Benchmark for Ca4P2O (I4/mmm)

Lattice constant a. Experiment gives 4.497 Å. Calculations give 4.498 Å with r2SCAN, 4.41 Å with LDA, 4.504 Å with PBE and 4.458 Å with PBEsol.

Lattice constant c. Experiment gives 15.103 Å. Calculations give 15.09 Å with PBE, 14.92 Å with PBEsol, 14.73 Å with LDA and 15.05 Å with r2SCAN.